## rhombohedral As2Se3 (R-3m, #166)
PET-OMAD-S+D3(BJ) (machine-learned potential) results
volume per atom: 21.2 A^3/atom
expt.: As2Se3 (P21/c): volume = 25.62 Å³/atom (diffraction)

## orthorhombic VCr3 (Immm, #71)
DFT-r2SCAN results
volume per atom: 11.7 A^3/atom

## tetragonal MgS (P42/mnm, #136)
DFT-PBEsol results
volume per atom: 23.5 A^3/atom
expt.: MgS (Fm-3m): volume = 17.61 Å³/atom (diffraction)

## orthorhombic CaRhNi (Imma, #74)
DFT-r2SCAN results
volume per atom: 16.2 A^3/atom

## cubic ZrCu3S4 (P-43m, #215)
DFT-r2SCAN results
volume per atom: 21.3 A^3/atom

## cubic La2AuCu (Fm-3m, #225)
BEEF-vdW results
volume per atom: 26.6 A^3/atom

## Y7InO12 (Pm)
r2SCAN+rVV10 results
volume per atom: 12.6 A^3/atom

## orthorhombic VW2C2N (Amm2, #38)
DFT-r2SCAN results
volume per atom: 9.8 A^3/atom

## monoclinic CsKLi2ZrTe4 (P2, #3)
r2SCAN+SOC results
volume per atom: 37.3 A^3/atom

## monoclinic La2Pt2Cd (C2/m, #12)
DFT-r2SCAN results
volume per atom: 24.1 A^3/atom

## orthorhombic Ca3MgO4 (Cmmm, #65), -1.6% uniaxial strain along [001]
r2SCAN+D3(BJ) results
volume per atom: 12.4 A^3/atom

## ZrWN2 (P-6m2)
PET-OMAD-S (machine-learned potential) results
volume per atom: 12.5 A^3/atom

## MnSn2 (I4/mcm)
N12 results
volume per atom: 18.5 A^3/atom
expt.: volume = 19.94 Å³/atom (157 K, diffraction)

## tetragonal W2Mo2Ge3Si5 (P4mm, #99)
DFT-HSE06 results
volume per atom: 13.9 A^3/atom

## hexagonal Ni2Ge (P63/mmc, #194), +1% biaxial strain in the (11-20) plane
DFT-HSE06 results
volume per atom: 11.6 A^3/atom

## monoclinic NaLiCdO2 (C2/m, #12)
DFT-HSE06 results
volume per atom: 13.0 A^3/atom

## Sc2SnP (R-3m)
DFT-HSE06 results
volume per atom: 21.5 A^3/atom

## ZrMoSi2 (P21/m)
DFT-r2SCAN results
volume per atom: 15.8 A^3/atom

## triclinic Mg4Hg2TeS5 (P1, #1)
DFT-PBEsol results
volume per atom: 24.9 A^3/atom

## rhombohedral SrPt2Al (R-3m, #166)
r2SCAN+SOC results
volume per atom: 22.0 A^3/atom

## CdI2-type TiTe2
DFT (LDA) results
volume per atom: 24.4 A^3/atom
expt.: volume = 26.76 Å³/atom (diffraction)

## hexagonal Li2Sr2PAs (P-6m2, #187)
MACE-MPA-0 (machine-learned potential) results
volume per atom: 23.1 A^3/atom

## triclinic NSe2O (P-1, #2)
r2SCAN+D3(BJ) results
remark: doubtful: two programs disagree under rVV10
volume per atom: 19.4 A^3/atom

## tetragonal HfTiMoNi (P4mm, #99)
DFT (LDA) results
volume per atom: 15.0 A^3/atom

## KGaPH (P3m1)
DFT (LDA) results
volume per atom: 18.7 A^3/atom

## orthorhombic Sn4O2F2IBr (Cmm2, #35)
DFT-PBEsol results
volume per atom: 20.7 A^3/atom

## CoPS (Pmn21)
DFT-HSE06 results
volume per atom: 13.3 A^3/atom

## rhombohedral ZnCd4S2Te3 (R3m, #160)
DFT-PBEsol results
volume per atom: 29.0 A^3/atom

## rhombohedral V2CGe (R3m, #160)
DFT-r2SCAN results
volume per atom: 11.7 A^3/atom

## cubic KNaSrSn (F-43m, #216)
optB88-vdW results
volume per atom: 32.8 A^3/atom

## monoclinic Fe2CoGe (C2/m, #12)
HSE12s results
volume per atom: 13.6 A^3/atom

## tetragonal Ca2RhN2 (I4/mmm, #139)
DFT (LDA) results
volume per atom: 14.9 A^3/atom